Simulation summary

compound	space group	case	functional	calculated min. direct gap [eV]	expt.
ScGaN2	P3m1	+4.5% biaxial strain in the (11-20) plane, other dimensions held	WC	1.745	-
barium zirconium titanium oxide Ba2ZrTiO6	Fm-3m	under 20 GPa	LDA	2.596	-
SnSi3C4	P-43m	-0.5% axial strain in the [111] direction	GW (G0W0@PBE)	2.450	-
Si	C2/m	-	PBE0@PBE	1.671	Si (diamond, Fd-3m): smallest direct gap = 3.4 eV (approximate)
cadmium mercury sulfide CdHg5S6	Pm	-	PBE0	1.205	-
cadmium zinc telluride CdZnTe2	R3m	-	PBE+D3(BJ)	0.748	-
33R-SiC	R3m	+1% uniaxial strain along [1-100]	r2SCAN+D3(BJ)	3.493	unstrained SiC (cubic, F-43m): smallest direct gap = 6.0 eV (300 K)
Zn2SnSiO6	R3	under biaxial strain of -1.2% in the (0001) plane	PBE+SOC	2.747	-
MoW2S3Se3	-	2D form	HSE06	2.182	-
GeSi2O6	C222	uniaxial [010] strain of +3%, laterally clamped	HSE06@PBE	6.219	-
zirconium platinum sulfide ZrPtS4	P2/m	-	LDA	0.682	-
CsGeI2Br	Pmmm	under 0.5 GPa	PW91	1.833	-
magnesium zinc telluride MgZnTe2	R3m	under 1 GPa	PBEsol	1.385	-
NaCl-type NaBr	-	-	PBE	4.073	band gap = 7.5 eV (NaCl structure)
MoSeTe	Pm	+1.5% uniaxial strain along [001]	rev-vdW-DF2	0.851	-
potassium niobium selenide KNbSe3	R3m	-	GW (G0W0@LDA)	1.315	-
ScSbSe2Te	-	sheet	PBEsol	0.588	-
Sn5Ge3O8	Cm	-	PBE0@PBE	3.144	-
SnGe2S3	Cm	-	LDA	1.151	-
c-ZrO2	-	under 9 GPa	LDA	3.817	ZrO2 (monoclinic, P21/c) at ambient pressure: smallest direct gap = 5.3 eV (electron energy loss spectroscopy)
zinc rhodium oxide ZnRh2O4	Fd-3m	-	HSE06@PBE	2.677	band gap = 2.1 eV (normal spinel, approximate; ligand-field gap)
SnSiO4	Cc	-	HSE06@PBE	4.654	-
magnesium oxide MgO	-	+1% axial strain in the [111] direction	HSE06@PBE	6.412	unstrained MgO (Fm-3m): band gap = 7.77 eV
SiGe7	P3m1	-	SCAN	0.240	-
Sb2Se2Te	R-3m	under biaxial strain of +2% in the (0001) plane	HSE06@PBE	0.415	-
MgCd2Hg3Se6	P3m1	-	r2SCAN	0.145	-
GeSnSe4	-	2D form	LDA	0.314	-
magnesium cadmium zinc oxide MgCdZn2O4	Pm	-	GW (G0W0@PBEsol)	1.717	-
indium aluminum zinc oxide InAlZnO4	R3m	(0001) plane strained biaxially by +2%, remaining dimensions unchanged	LDA	1.691	-
rhombohedral perovskite BiAlO3	-	-	HSE06	4.042	-
In3GaSe3S	-	2D form, +1.2% in-plane biaxial strain	HSE06@PBE	2.063	-
NaSbO3	R-3	on the lattice of AgSbO3	PBE	2.622	unstrained NaSbO3 (ilmenite, R-3): band gap = 3.6 eV